Simulation summary

With GGA-PBEsol, we obtain for the Cd-Ag-Zn compound CdAgZn2 (space group #225) a volume per atom of 16.0 Å3/atom.

With AM05, we obtain for AlGa3N4 (space group P3m1) (-0.75% uniaxial strain along [11-20]) a volume per atom of 11.2 Å3/atom.

As measured, unstrained Cs2SnCl6 (Fm-3m) has a volume of 30.78 Å³/atom (diffraction). With GGA-PBEsol, we obtain for vacancy-ordered double perovskite cesium hexachlorostannate (+2.4% uniaxial strain parallel to [001]) a volume per atom of 31.1 Å3/atom.

Calculations on LuNiFeO4 (lutetium nickel iron oxide) (space group #160) with PET-OMat-S (machine-learned potential) yield a volume per atom of 12.3 Å3/atom.